First-principles data

compound, symmetry, case, functional, remark, result, lab value
CrHfNSe2, P21/m, -, r²SCAN+rVV10, -, ρ 7.64 g/cm³; formation energy ΔE_cp relative to the most competing phases 18 meV atom⁻¹; cohesive energy (E_coh) 5.50 eV per atom, -
orthorhombic MgYb2F6, "Cmce, no. 64", -, r²SCAN, -, magnetic moment 0.0 μ_B/atom, -
rhombohedral Ga2FeTe5, "R-3m, no. 166", -, r²SCAN+rVV10, -, atomic volume 26 Å3/atom, -
orthorhombic Nb4CoSiTe2Se2, "Ibam, no. 72", -, r²SCAN+rVV10, -, maximum local magnetic moment 1.58 Bohr magnetons; magnetisation μ_0M 0.00 T; magnitude of the spin polarisation of the Fermi-level density of states 0.00 %; E(lowest non-FM order) − E(FM) -10 meV per magnetic atom, -
tetragonal Ti2ZnGeS6, "I41/amd, no. 141", -, r²SCAN+rVV10, -, magnetic moment 0.0 μ_B/atom, -
alpha-FeNaO2, "R-3m, no. 166", -, r²SCAN+U+rVV10, -, maximum local magnetic moment 4.02 Bohr magnetons; magnetisation μ_0M 0.00 T; E(lowest non-FM order) − E(FM) -1 meV per magnetic atom, "saturation moment per atom 1.25 μB (in a saturating field, pulsed-field magnetization to 25 T); FeNaO2 (β, Pna21): ordered moment 4.2 μB (for Fe, 290 K)"
hexagonal Ti2ZrC, "P63/mmc, no. 194", -, r²SCAN, -, ΔE_f -0.5 eV per atom, -
MgGeN2, R-3m, -, r²SCAN, -, ρ 5.51 g/cm³; formation energy ΔE_cp relative to the most competing phases 251 meV atom⁻¹; cohesive energy (E_coh) 4.28 eV per atom, "MgGeN2 (Pna21): density 4.41 g/cm³ (X-ray density, X-ray powder diffraction)"
orthorhombic MgLi5SbTe2, "Imm2, no. 44", -, r²SCAN+rVV10, -, ρ 3.45 g/cm³; formation energy ΔE_cp relative to the most competing phases 28 meV atom⁻¹; cohesive energy (E_coh) 2.96 eV per atom, -
orthorhombic Fe2HfSi2 (0 0 1), "Pbcm, no. 57", -, r²SCAN, -, E_vac − E_F 4.3 eV, -
triclinic CrLiHP2O7, "P-1, no. 2", -, r²SCAN+U, -, modulus of rigidity 27 GPa; tensile modulus 67 GPa, -
orthorhombic Pt2Mg2H (0 0 1), "Cmce, no. 64", -, GGA-PBEsol, -, E_vac − E_F 4.3 eV, -
hexagonal MoCoN2, "P63/mmc, no. 194", -, r²SCAN, -, atomic volume 10 Å3/atom, -
orthorhombic Ni2CoGe2, "Pbcm, no. 57", -, r²SCAN, -, magnetic moment 0.0 μ_B/atom, -
monoclinic Fe2NbLiP2, "P21/m, no. 11", -, r²SCAN, -, incompressibility 115 GPa, -
hexagonal ZnFe3Nb2, "P63/mmc, no. 194", -, r²SCAN+rVV10, -, magnetic moment 0.0 μ_B/atom, -
hexagonal Co4Fe3B3, "P63mc, no. 186", "double counting: fixed, bands: r2scan, kelvin: 600", r²SCAN+DMFT at 600 K with a fixed double counting, -, "minimum of the magnetic-ion character at the VBM and at the CBM (DMFT, 0 if gapless or if the gap is set by a wide band) 0.00 %", -
triclinic Sn2ScSbS6, "P1, no. 1", -, "rev-vdW-DF2, from the elastic constants", -, longitudinal elastic wave velocity of the polycrystalline aggregate 3.71 km/s; S-wave velocity V_S of the polycrystalline aggregate 2.09 km/s; Debye temperature (T_D) derived from the elastic tensor 237 K, -
tetragonal Ga3Co4Fe, "P4/mmm, no. 123", -, r²SCAN, -, ρ 8.93 g/cm³; formation energy ΔE_cp relative to the most competing phases 18 meV atom⁻¹; cohesive energy (E_coh) 4.21 eV per atom; density of states at the Fermi level 0.25 per eV per atom, -
tetragonal SnAlAu2ThY, "P-4m2, no. 115", -, HSEsol, -, ΔE_f -0.8 eV per atom, -
Zr2TiO6, P-62m, -, r²SCAN, -, modulus of rigidity 124 GPa; tensile modulus 326 GPa, -
monoclinic ScAsF8, "P21/c, no. 14", -, r²SCAN+rVV10, -, "calculated smallest direct band-gap energy E_g,dir 6.13 eV", -
Ta5CN4, P-6m2, (10-10) surface, r²SCAN, -, E_surf 3.0 J m⁻², -
orthorhombic Sn5Cr3Y2, "Cmcm, no. 63", -, r²SCAN, the magnetic order is undecided, maximum local magnetic moment 3.11 Bohr magnetons; magnetisation μ_0M 0.00 T; magnitude of the spin polarisation of the Fermi-level density of states 0.00 %, -